Computed values

PBEsol run on NiAs-type BiPt (11-20), 4.4 Å thick film finished: work function = 3.61 eV
LDA run on YAl2Ge2 (P-3m1), (11-20) surface, 6.4 Å film (remark: doubtful: it includes the strain energy of another functional's geometry) finished: surface energy = 1.16 J/m²
PBE+D3(BJ) run on Bi5SbTe9 (Cm), sheet, 1-layer finished: ionization energy = 5.25 eV
HSE06 run on ordered Hf0.75Ti0.25S2 (P-3m1), sheet, 3L finished: theoretical band gap = 1.40 eV
rev-vdW-DF2 run on PdSeS (P2_1/c), neutral vacancy on the S sublattice (V_S), 24-site supercell, all Δμ = 0 relative to the elemental phases finished: formation energy = 2.12 eV
SevenNet-l3i5 (machine-learned potential) run on Sn2Pb3Si3 (Pm) finished: shear modulus (Hill average) = 10.98 GPa, Young's modulus (Hill average) = 30.17 GPa, highest zone-centre vibration of the computed cell = 405.3 cm⁻¹, energy of mixing from SnSi3 and SnPb3 in the R3m structure = 172.4 meV/atom
PBE run on CdMg2O3 (P-3m1), substitutional P on the O site (P_O) (next to 3 Cd and 3 Mg), 1 out of 12 finished: substitution energy = 6.14 eV
r2SCAN run on ordered Sn0.375Si0.375Ge0.25 (Cm) finished: formation energy = 0.19 eV per atom
r2SCAN run on Ru3CoAl4 (Im-3m) finished: bulk modulus = 214 GPa
RPBE run on InScYN3, (010) film, ≈7-Å-thick layer, indices in the ordered crystal's lattice basis finished: ionization energy = 3.73 eV
WC run on Sn2NiAg (10-10) (P-3m1), 7.2 Å thick film (remark: doubtful: the k-mesh, or the interpolation on it, may be too coarse) finished: density of states within about 0.2 eV of the Fermi level = 0.661 states/eV per atom
LDA run on RhPt (P4/mmm), (101) surface, 11.3 Å film finished: density of states within about 0.2 eV of the Fermi level = 1.905 states/eV per atom
LDA run on tsumoite (BiTe), neutral vacancy on the Bi sublattice (V_Bi) (site 1 of 3), Bi-rich limit, 36-atom supercell (remark: doubtful: it includes the strain energy of another functional's geometry) finished: formation energy = 1.96 eV
r2SCAN run on MoGeSi (Pmn21) finished: theoretical band gap = 0.00 eV
PBE run on MgGeO3 (001) (C2/m), 11.5 Å thick film finished: theoretical band gap = 1.40 eV; vs expt.: bulk MgGeO3 (Pbca): optical gap 5.68 eV (polycrystal, 295 K, diffuse reflectance)
PBE run on dhcp Pd (0001) (P6_3/mmc), 15.8 Å thick film finished: work function = 5.24 eV; vs expt.: Pd (Fm-3m): work function 5.12 eV (given as chemical potential of solid metal)
SevenNet-l3i5 (machine-learned potential) run on ordered Si0.25Ge0.75 (P-4m2) finished: volume = 22.8 Å³ per atom
PBE+rVV10L run on Na4BiSb3Se8 (R-3m) (remark: doubtful: it includes the strain energy of another functional's geometry) finished: formation energy = -0.66 eV per atom
HSE03 run on Ga5InAl2As8 (Cm) (remark: doubtful: it includes the strain energy of another functional's geometry) finished: energy of mixing from In3Ga5As8 and Al3Ga5As8 in the Cm structure = 1.445 meV/atom
PBEsol run on ordered Ta0.25Nb0.75N (100) (Imm2), 7.4 Å thick film finished: mean distance to the nearest neighbour = 2.091 Å, distance between the film's outermost nuclei = 5.876 Å, shortest distance between two atoms = 1.991 Å
LAK run on HfTiCN (P4/mmm), neutral vacancy on the Hf sublattice (V_Hf), (001) biaxial strain ε = -1% (indexed on the ordered crystal's axes), 32 atoms per cell finished: density of states within about 0.4 eV of the Fermi level = 0.191 states/eV per atom
r2SCAN run on ZrS2, substitutional As on the S site (As_S) in a sheet, with 12.5% arsenic and +1% equibiaxial strain in the sheet plane (remark: doubtful: the moment doesn't fit the electron count, so bands are partly filled on this k-mesh) finished: net spin moment of the cell = 0.750 μB, largest spin moment on one atom = 0.177 μB
LDA run on rock-salt RbF (Fm-3m) finished: theoretical band gap = 5.38 eV; vs expt.: band gap 10.0 eV (cubic NaCl)
PBEsol run on PdK2F4 (001) (I4/mmm), 12.8 Å thick film (remark: doubtful) finished: surface energy = 0.22 J/m²